Calculated properties

Formula, Space group, expt., Functional, Result
Mo2SSeTe2, R3m, -, rVV10, E_form -0.44 eV atom⁻¹
Ca2AuIn3, Cm, -, r2SCAN+SOC, mean atomic volume 25.4 Å3/atom
Hg2GeO4, Fddd, volume = 14.35 Å³/atom (diffraction), PET-OMat-S (machine-learned potential), mean atomic volume 15.9 Å3/atom
Pt2B, Pnnm, -, PBEsol, ρ(300 K) 12.9 μΩ-cm